Simulation summary

HSE06 gives Y₂Mn₂CoNiGe₄ (C222, no. 21) (remark: doubtful: the cell isn't fully relaxed) a near-Fermi-level density of states (DOS, window half-width ≈ 0.2 eV) of 0.242 states/eV per atom, a spin polarization near the Fermi level of -23.52 % and a maximum local spin moment of 4.088 Bohr magnetons.
PBEsol gives YNiB₂ (Amm2, no. 38) a near-Fermi-level density of states (DOS, window half-width ≈ 0.2 eV) of 0.670 states/eV per atom and an average Fermi velocity of 2.590 10⁵ m/s.
r2SCAN gives Mn₂CrSn (F4̄3m, no. 216) a near-Fermi-level density of states (DOS, window half-width ≈ 0.2 eV) of 1.068 states/eV per atom, an average Fermi velocity of 3.182 10⁵ m/s, a spin polarization near the Fermi level of -49.83 % and a maximum local spin moment of 4.121 Bohr magnetons.
LDA predicts that CaYSe₂ (P4/mmm, no. 123) has a near-Fermi-level density of states (DOS, window half-width ≈ 0.2 eV) of 0.288 states/eV per atom, an average Fermi velocity of 8.080 10⁵ m/s, a polycrystalline shear modulus in the Voigt-Reuss-Hill approximation of 45.81 GPa, a Hill-averaged Young's modulus of 114.4 GPa, a stiffness matrix element C11 of 132.5 GPa and a stiffness matrix element C12 of 77.37 GPa.
r2SCAN predicts that CoCuPd₈ (Cmmm, no. 65) (under an applied pressure of 9 GPa) has a near-Fermi-level density of states (DOS, window half-width ≈ 0.2 eV) of 1.032 states/eV per atom, a spin polarization near the Fermi level of -55.20 % and a maximum local spin moment of 2.364 Bohr magnetons.
LDA predicts that L10 VPt (remark: doubtful: the average over energy may be far from the value at the Fermi level itself, and can even change the other way) has a near-Fermi-level density of states (DOS, window half-width ≈ 0.2 eV) of 0.674 states/eV per atom.
PBEsol predicts that Ta₂Ru₃IrAl₂ (P4mm, no. 99) has a near-Fermi-level density of states (DOS, window half-width ≈ 0.2 eV) of 0.501 states/eV per atom, a polycrystalline shear modulus in the Voigt-Reuss-Hill approximation of 85.64 GPa, a Hill-averaged Young's modulus of 230.5 GPa, a stiffness matrix element C11 of 317.3 GPa, a stiffness matrix element C12 of 187.4 GPa and a stiffness matrix element C13 of 230.9 GPa.
HSE06 gives LaCu2Pt3 (Cmmm) a near-Fermi-level density of states (DOS, window half-width ≈ 0.2 eV) of 0.299 states/eV per atom.
PBEsol gives Sn7Si (I-42m) a near-Fermi-level density of states (DOS, window half-width ≈ 0.2 eV) of 0.502 states/eV per atom.
r2SCAN+D3(BJ) gives NbTi₃Si₂Ge₂ (Pm, no. 6) a near-Fermi-level density of states (DOS, window half-width ≈ 0.2 eV) of 0.510 states/eV per atom.
AM05 predicts that TiMoCN (Pmm2, no. 25) has a near-Fermi-level density of states (DOS, window half-width ≈ 0.2 eV) of 0.677 states/eV per atom and an average Fermi velocity of 2.460 10⁵ m/s.
mBEEF predicts that TiCuAl₂ (P4/mmm, no. 123) has a near-Fermi-level density of states (DOS, window half-width ≈ 0.2 eV) of 0.451 states/eV per atom and an average Fermi velocity of 4.751 10⁵ m/s.
OFR2 gives SiS (Cmc21) (+3% biaxial strain in the (010) plane) a near-Fermi-level density of states (DOS, window half-width ≈ 0.2 eV) of 0.031 states/eV per atom.
optB86b-vdW predicts that PtNi (R-3m) (+0.5% biaxial strain in the (11-20) plane) has a near-Fermi-level density of states (DOS, window half-width ≈ 0.2 eV) of 1.512 states/eV per atom, an average Fermi velocity of 3.228 10⁵ m/s, a spin polarization near the Fermi level of -64.50 % and a maximum local spin moment of 0.756 Bohr magnetons. Measurements on unstrained Ni0.5Pt0.5 (alloy, Fm-3m) find an ordered moment of 0.28 μB (for Ni, magnetic diffuse neutron scattering).
HSE06 predicts that TaAlB (Cmcm) (on the lattice of MoAlB) has a near-Fermi-level density of states (DOS, window half-width ≈ 0.2 eV) of 0.257 states/eV per atom.
r2SCAN gives MnPt₅ (Cmmm, no. 65) (+2% (010) biaxial strain, out-of-plane dimension fixed) a near-Fermi-level density of states (DOS, window half-width ≈ 0.2 eV) of 0.811 states/eV per atom, a spin polarization near the Fermi level of 20.14 %, a maximum local spin moment of 4.229 Bohr magnetons and a half-trace of the in-plane stress tensor (compression negative) of 9.345 GPa.
HSE06 predicts that TiSnO (P3m1, no. 156) (fixed HfSnO cell) has a near-Fermi-level density of states (DOS, window half-width ≈ 0.2 eV) of 0.476 states/eV per atom and an average Fermi velocity of 4.926 10⁵ m/s.
r2SCAN+rVV10 predicts that WOBr₂I₂ (C2/m, no. 12) has a near-Fermi-level density of states (DOS, window half-width ≈ 0.2 eV) of 0.090 states/eV per atom.
HSE12s predicts that LuRhPt (Imma, no. 74) has a near-Fermi-level density of states (DOS, window half-width ≈ 0.2 eV) of 0.701 states/eV per atom.
WC predicts that Fe₂Co₃Ni (C2/m, no. 12) has a near-Fermi-level density of states (DOS, window half-width ≈ 0.2 eV) of 0.852 states/eV per atom, a spin polarization near the Fermi level of -62.60 % and a maximum local spin moment of 2.576 Bohr magnetons.
AM05+U predicts that Ce₂O₂Se (P3̄m1, no. 164) has a near-Fermi-level density of states (DOS, window half-width ≈ 0.2 eV) of 2.364 states/eV per atom, a spin polarization near the Fermi level of 91.17 % and a maximum local spin moment of 0.868 Bohr magnetons.
PBEsol gives Ag3Al (I4/mmm) a near-Fermi-level density of states (DOS, window half-width ≈ 0.2 eV) of 0.313 states/eV per atom, an average Fermi velocity of 11.09 10⁵ m/s, a Drude plasma energy ħω_p averaged over directions of 8.398 eV, an ω_p (basal plane) of 8.633 eV, a bare c-axis plasma frequency ω_p,c of 7.907 eV and a directionally averaged resistivity–mean free path product of 8.638 10⁻¹⁶ Ω m².
r2SCAN gives Pb₂C (I4̄m2, no. 119) a near-Fermi-level density of states (DOS, window half-width ≈ 0.2 eV) of 0.484 states/eV per atom.
HSE06 predicts that TiNb2Si2 (P4/mbm) has a near-Fermi-level density of states (DOS, window half-width ≈ 0.2 eV) of 0.202 states/eV per atom.
r2SCAN gives Ti6AgSb2 (P-62m) a near-Fermi-level density of states (DOS, window half-width ≈ 0.2 eV) of 0.805 states/eV per atom.
rVV10 predicts that Sn₃Se₄Te₂ (P3̄m1, no. 164) (uniaxially strained by -1.6% along [112̄0]) has a near-Fermi-level density of states (DOS, window half-width ≈ 0.2 eV) of 0.387 states/eV per atom, a strain energy of 1.068 meV atom⁻¹ and a uniaxial stress (+ tensile, − compressive) of -0.675 GPa.
rev-vdW-DF2 predicts that β-LiAl (Fd3̄m, no. 227) (+1.5% (110) biaxial strain) has a near-Fermi-level density of states (DOS, window half-width ≈ 0.2 eV) of 0.185 states/eV per atom, an average Fermi velocity of 5.548 10⁵ m/s, a strain energy of 2.544 meV atom⁻¹ and a half-trace of the in-plane stress tensor (compression negative) of 1.683 GPa.
HSE06 gives MgScPtAu (F4̄3m, no. 216) (fixed MgScPtCu cell) a near-Fermi-level density of states (DOS, window half-width ≈ 0.2 eV) of 0.364 states/eV per atom and an average Fermi velocity of 10.04 10⁵ m/s.
r2SCAN+rVV10 predicts that Rh₄Pt (I4/m, no. 87) has a near-Fermi-level density of states (DOS, window half-width ≈ 0.2 eV) of 1.358 states/eV per atom.
AM05 predicts that Pd₄PtAg₄ (I4/mmm, no. 139) has a near-Fermi-level density of states (DOS, window half-width ≈ 0.2 eV) of 0.518 states/eV per atom.
vdW-DF-C09 predicts that BaTaP₂ (R3̄m, no. 166) has a near-Fermi-level density of states (DOS, window half-width ≈ 0.2 eV) of 0.560 states/eV per atom and an average Fermi velocity of 4.299 10⁵ m/s.
TPSS gives HfSb₂ (P4/nmm, no. 129) a near-Fermi-level density of states (DOS, window half-width ≈ 0.2 eV) of 0.380 states/eV per atom.